Simulation summary

zircon-type lutetium phosphate by HSE06+BSE (remark: doubtful) => binding energy of the lowest Q = 0 exciton 1.837 eV, excitation energy of the lowest-lying bright excitonic state 6.252 eV, 589 nm refractive index with excitonic contributions included 1.840; vs lab value: refractive index = 1.675 (at 589 nm, in the basal plane)
rhombohedral K2BaMo2O8 in #166, uniaxial strain ε = +2% along [1-100] by HSE06+BSE => binding energy of the lowest Q = 0 exciton 2.636 eV, excitation energy of the lowest-lying bright excitonic state 3.704 eV, 589 nm refractive index with excitonic contributions included 1.838
PbF2 in Fm-3m by HSE06+BSE => binding energy of the lowest Q = 0 exciton 0.824 eV, 589 nm refractive index with excitonic contributions included 2.019; vs lab value: refractive index = 1.7415 (cubic, single crystal, at 1000 nm)
tetragonal Rb2NaInF6 in #87, biaxially strained by +2.4% in the (110) plane by HSE06+BSE => binding energy of the lowest Q = 0 exciton 2.178 eV, excitation energy of the lowest-lying bright excitonic state 5.884 eV, 589 nm refractive index with excitonic contributions included 1.514
rhombohedral ordered Mg0.8Zn0.2O in #166, biaxially strained by -1.6% in the (0001) plane by HSE06+BSE => binding energy of the lowest Q = 0 exciton 0.683 eV, 589 nm refractive index with excitonic contributions included 1.848
β-beryllium oxide by HSE06+BSE => binding energy of the lowest Q = 0 exciton 0.737 eV, 589 nm refractive index with excitonic contributions included 1.754; vs lab value: BeO (phase not stated): refractive index = 1.73 (at 589 nm, mean index); BeO (wurtzite, P63mc): exciton binding energy = 175 meV
S in P3221, -0.75% uniaxial strain along [0001] by HSE06+BSE => binding energy of the lowest Q = 0 exciton 0.755 eV, excitation energy of the lowest-lying bright excitonic state 3.015 eV, 589 nm refractive index with excitonic contributions included 2.587; vs lab value: unstrained S (Fddd): refractive index = 2.038 (native sulphur)
orthorhombic lanthanum yttrium oxide in #62, under 9 GPa pressure by HSE06+BSE (remark: doubtful) => binding energy of the lowest Q = 0 exciton 0.579 eV, excitation energy of the lowest-lying bright excitonic state 5.881 eV, 589 nm refractive index with excitonic contributions included 2.091
cubic Zr3GeO8 in #215, keeping the Zr3SnO8 lattice by G0W0+BSE => binding energy of the lowest Q = 0 exciton 0.796 eV, excitation energy of the lowest-lying bright excitonic state 4.760 eV, 589 nm refractive index with excitonic contributions included 2.254
rhombohedral BSiPN4 in #146 by HSE06+BSE => binding energy of the lowest Q = 0 exciton 0.852 eV, excitation energy of the lowest-lying bright excitonic state 5.219 eV, 589 nm refractive index with excitonic contributions included 2.025
LuGaB2O6 in R-3 by HSE06+BSE (remark: doubtful) => binding energy of the lowest Q = 0 exciton 1.593 eV, excitation energy of the lowest-lying bright excitonic state 5.708 eV, 589 nm refractive index with excitonic contributions included 1.917
orthorhombic Ba2SnF6 in #71 by HSE06+BSE => binding energy of the lowest Q = 0 exciton 1.389 eV, excitation energy of the lowest-lying bright excitonic state 4.255 eV, 589 nm refractive index with excitonic contributions included 1.791
monoclinic In2Ti2O7 in #12, biaxially strained by -2% in the (001) plane by HSE06+BSE => binding energy of the lowest Q = 0 exciton 0.725 eV, excitation energy of the lowest-lying bright excitonic state 4.225 eV, 589 nm refractive index with excitonic contributions included 2.159
K2SbO3F in I4mm by HSE06+BSE => binding energy of the lowest Q = 0 exciton 0.914 eV, excitation energy of the lowest-lying bright excitonic state 2.495 eV
orthorhombic RbCa2Cl5 in #71, under 3 GPa pressure by HSE06+BSE => binding energy of the lowest Q = 0 exciton 0.907 eV, excitation energy of the lowest-lying bright excitonic state 5.591 eV, 589 nm refractive index with excitonic contributions included 1.854
monoclinic Ag3SiF7 in #8, biaxially strained by +4.5% in the (100) plane by HSE06+BSE => binding energy of the lowest Q = 0 exciton 1.524 eV, excitation energy of the lowest-lying bright excitonic state 2.158 eV
cubic Na3TeO4Cl in #215 by HSE06+BSE => binding energy of the lowest Q = 0 exciton 2.282 eV, excitation energy of the lowest-lying bright excitonic state 3.382 eV
tetragonal SrNbNO2 in #99, keeping the BaNbNO2 lattice by HSE06+BSE => binding energy of the lowest Q = 0 exciton 0.364 eV, 589 nm refractive index with excitonic contributions included 2.327
tetragonal hafnium silicate in #141, biaxially strained by +1% in the (001) plane by HSE06+BSE => binding energy of the lowest Q = 0 exciton 1.054 eV, excitation energy of the lowest-lying bright excitonic state 6.410 eV, 589 nm refractive index with excitonic contributions included 1.985
tetragonal ScZrTaO6 in #102, (001) in-plane biaxial strain of +2.4%, no out-of-plane cell relaxation by HSE06+BSE => binding energy of the lowest Q = 0 exciton 0.517 eV, 589 nm refractive index with excitonic contributions included 2.282
vacancy-ordered double perovskite rubidium hexachlorostannate by G0W0+BSE => binding energy of the lowest Q = 0 exciton 1.362 eV, 589 nm refractive index with excitonic contributions included 1.698; vs lab value: refractive index = 1.665 (powder, at 589 nm, grain immersion in white light)
KBe2BO3F2 in R32, -2.25% biaxial strain in the (10-10) plane by HSE06+BSE => binding energy of the lowest Q = 0 exciton 1.317 eV, 589 nm refractive index with excitonic contributions included 1.561; vs lab value: unstrained KBe2BO3F2 (R32): refractive index = 1.479 (single crystal, at 589.3 nm, in the basal plane)
MgCO3 in P321, +2% uniaxial strain along [0001] by G0W0+BSE => binding energy of the lowest Q = 0 exciton 3.116 eV, excitation energy of the lowest-lying bright excitonic state 7.130 eV, 589 nm refractive index with excitonic contributions included 1.644; vs lab value: unstrained MgCO3 (trigonal): refractive index = 1.51 (at 589 nm, lower of two listed values)
Mg2HfO4 in C2/m by G0W0+BSE => binding energy of the lowest Q = 0 exciton 0.758 eV, excitation energy of the lowest-lying bright excitonic state 5.324 eV, 589 nm refractive index with excitonic contributions included 1.812